Ag$_{7}$Ni$_{2}$ intermetallic [I4/mmm], started as Immm by SOGGA11 -> near-Fermi-level density of states (DOS, window half-width ≈ 0.2 eV) 0.668 states/eV per atom, largest on-site spin moment 0.516 μ_B, energy relative to the I4/mmm phase -45.79 meV atom⁻¹
Lu$_{2}$Mo$_{2}$C$_{3}$ (lutetium molybdenum carbide) [C2/m], -0.75% biaxial strain in the (001) plane by WC -> near-Fermi-level density of states (DOS, window half-width ≈ 0.2 eV) 0.308 states/eV per atom
CoPd [P3m1] by TM -> near-Fermi-level density of states (DOS, window half-width ≈ 0.2 eV) 0.861 states/eV per atom, ⟨v$_{F}$⟩ 3.633 10⁵ m/s, degree of spin polarisation around E$_{F}$ -59.05 %, largest on-site spin moment 1.875 μ_B [measured: CoPd (alloy, Fm-3m): ordered moment 2 μB (for Co, neutron diffuse scattering)]
MnMo$_{3}$Ga$_{4}$ intermetallic [P4/mmm] by GGA-PBEsol (remark: not the ground state) -> near-Fermi-level density of states (DOS, window half-width ≈ 0.2 eV) 0.836 states/eV per atom, degree of spin polarisation around E$_{F}$ -3.66 %, G$_{VRH}$ 48.17 GPa, polycrystalline Young's modulus (Hill) 131.0 GPa, second-order elastic constant C$_{11}$ 163.2 GPa, second-order elastic constant C$_{12}$ 143.7 GPa